Computed values

Cu15Al4 in P4/mmm, #123, biaxial ε∥ = -2%, (001) plane by DFT (PBE) -> density of states within about 0.4 eV of the Fermi level 0.311 states/eV per atom, mean in-plane stress, positive in tension -3.260 GPa
zinc-blende ZnSe, biaxial ε∥ = +2%, (001) plane by PET-OMat-S+D3(BJ) (machine-learned potential) -> volume 23.0 Å³ per atom; vs measured: unstrained ZnSe (F-43m): volume = 22.76 Å³/atom (diffraction)
WMoN2 in Cc, #9, biaxial ε∥ = -3%, (001) plane by r2SCAN meta-GGA (remark: doubtful) -> energy relative to the unstrained cell 34.87 meV/atom
Cd3S2Se in P3m1, #156, biaxial ε∥ = +0.75%, (0001) plane by DFT (PBE) -> lattice constant a 4.281 Å, lattice constant c 20.65 Å, density 4.867 g/cm³, mean distance to the nearest neighbour 2.592 Å, shortest distance from Cd to its first shell of neighbours 2.567 Å, longest distance from Cd to its first shell of neighbours 2.686 Å
MgZn3O4 in Cc, #9 by DFT (PBEsol) -> energy relative to the Cm order with 42% unlike pairs -0.175 meV/atom
InSbSeTe2 in R3m, #160 by DFT-LDA -> lowest optical phonon at the zone centre (negative if imaginary) 50.41 cm⁻¹
MnTe in Fm-3m by DFT (PBE) -> density of states within about 0.2 eV of the Fermi level 0.675 states/eV per atom, mean Fermi velocity 5.033 10⁵ m/s, spin polarisation near the Fermi level -24.85 %, largest spin moment on one atom 4.084 μB; vs measured: MnTe (NiAs type, P63/mmc): ordered moment = 5 μB (for Mn)
Na6PBi in P-6m2, +2.25% biaxial strain in the (0001) plane, other dimensions held by PET-OMAD-S (machine-learned potential) (remark: without LO-TO splitting) -> highest zone-center phonon 211 cm⁻¹
In6TeS5, two-dimensional (2D) nanosheet, uniaxial strain εxx = -0.75%, x ∥ shortest lattice vector by HSE06@PBE -> calculated smallest direct gap 2.851 eV
FeCo7 in Pmm2, #25 by r2SCAN meta-GGA -> magnetic moment 1.87 μB per atom
AgZn2InTe4 in I-42m by DFT (PBE) -> calculated band gap 0.63 eV
GeTa2C2Sn in P3m1, +0.5% biaxial strain in the (0001) plane by DFT-LDA -> density of states within about 0.2 eV of the Fermi level 0.556 states/eV per atom, energy relative to the unstrained cell 0.566 meV/atom, mean in-plane stress, positive in tension 1.160 GPa